Calculated properties

| formula | symmetry | case | theory | result | lab value |
|---|---|---|---|---|---|
| AuGa | Pnma | - | DFT-r2SCAN | Au root mean square displacement (1D RMSD) at 0 K 0.037 Å; Ga root mean square displacement (1D RMSD) at 0 K 0.046 Å | - |
| AgCsS₃U | Cmcm | - | r2SCAN+rVV10 | volume per atom 27 A^3/atom | volume 27.21 Å³/atom (153 K, diffraction) |
| In₈Mg₃Sr₃ | Immm | - | DFT-r2SCAN | ω_p 3.6 eV; rms Fermi velocity 0.65 ×10⁶ m/s; density of states at the Fermi level for both spins 0.33 per eV per atom; electron-phonon coupling parameter λ_ep 0.38; λ_tr 0.38; phonon energy at which the cumulative transport electron-phonon coupling reaches half its total 9.5 meV | - |
| FLa₃N₄Si | Pnma | n-type carriers | r2SCAN + spin-orbit coupling | Seebeck coefficient at 600 K and a carrier concentration of 1e+18 cm⁻³ -646 uV/K; Seebeck coefficient at 600 K and a carrier concentration of 1e+19 cm⁻³ -448 uV/K; Seebeck coefficient at 600 K and a carrier concentration of 1e+20 cm⁻³ -256 uV/K; Seebeck coefficient at 600 K and a carrier concentration of 1e+21 cm⁻³ -96 uV/K | - |